DFT results

Crystal & Symmetry & Case & Functional & Remark & Calculated energy gap [eV] & experiment \\
\hline
GeTiO$_{4}$ & Cmmm & with the lattice vectors of GeSiO$_{4}$ & DFT (PBEsol) & - & 1.48 & - \\
BiAlPd$_{6}$ & P4/mmm & [001] axis strained uniaxially by -0.5% & DFT (PBEsol) & - & 0.00 & - \\
fluorite-type SiO$_{2}$ & - & - & PBE+D3(BJ) & - & 1.92 & SiO2 (amorphous, fused silica): band gap 9.0 eV (298 K) \\
ordered W$_{0.5}$Mo$_{0.5}$Te$_{2}$ & P$\bar{3}$m1 & biaxially strained by +1.5% in the (0001) plane, cell otherwise fixed & HSE06@PBE & - & 1.09 & - \\
FeMg$_{2}$B$_{6}$ & C2/m & - & DFT (PBE) & - & 0.00 & - \\
rock salt SnSb & Fm$\bar{3}$m & +1.6% equibiaxial strain in (001) & PBE+D3(BJ) & - & 0.00 & unstrained SnSb (alloy, R-3m): band gap 0 eV (metallic, no gap) \\
Hf2Ti2NbN5 & Cm & -1% uniaxial strain along [001] & DFT (PBE) & - & 0.00 & - \\
AlInO$_{3}$ & R$\bar{3}$c & - & DFT (PBE) & - & 2.18 & - \\
Ni$_{3}$Pt$_{3}$Fe$_{2}$ & Cmmm & - & r2SCAN meta-GGA & - & 0.00 & - \\
Ba2LaTaO6 & C2/m & - & PBEsol0 & - & 5.75 & - \\
Ge$_{2}$SbScSe$_{5}$ & - & 2D form, +2% equibiaxial in-plane strain & WC & - & 0.66 & - \\
cubic SnBaO$_{3}$ & - & +1% equibiaxial strain in (111) & DFT (PBEsol) & doubtful & 0.66 & SnBaO3 (cubic perovskite, Pm-3m): band gap 2.99 eV (single crystal, 298 K, indirect, melt-grown, undoped, optical absorption) \\
LiHgP & F-43m & +3% biaxial strain in the (111) plane & DFT (PBE) & doubtful: the gap is so narrow that the bands may be crossed or inverted & 0.07 & - \\
WMoSe4 & P-3m1 & - & HSE06@PBE & - & 1.19 & Mo0.5W0.5Se2 (monolayer, P63/mmc): optical gap 1.57 eV (monolayer, 300 K, photoluminescence) \\
V$_{2}$MgCdO$_{7}$ & C2 & - & DFT (PBEsol) & - & 2.58 & - \\
BN & Fmm2 & +4.5% equibiaxial strain in (010) & DFT-LDA & - & 2.94 & unstrained BN (phase not stated): band gap 6.4 eV (300 K, indirect) \\